Q: What does PET-OMat-S (machine-learned potential) give for Cu₂O [Pn-3m] (-0.75% biaxial strain in the (001) plane) (remark: without LO-TO splitting)?
A: The highest-frequency Γ mode without LO–TO splitting is 621 cm^-1.
Measurements on unstrained Cu2O (cuprite, Pn-3m) find a highest zone-centre phonon of 605 cm⁻¹ (single crystal, infrared reflectance with Kramers-Kronig transformation).